[HSE06] ScMnFeCoC [Pmmm]: electronic density of states near the Fermi level (within about 0.4 eV) = 0.374 states/eV per atom, electron spin polarization in an energy window around EF = -12.40 %, largest on-site spin moment = 3.080 Bohr magnetons
[PET-OMat-S+D3(BJ) (machine-learned potential)] ScCl3 [R-3]: volume per atom = 25.8 A^3/atom [measured: volume 26.11 Å³/atom (293 K, diffraction)]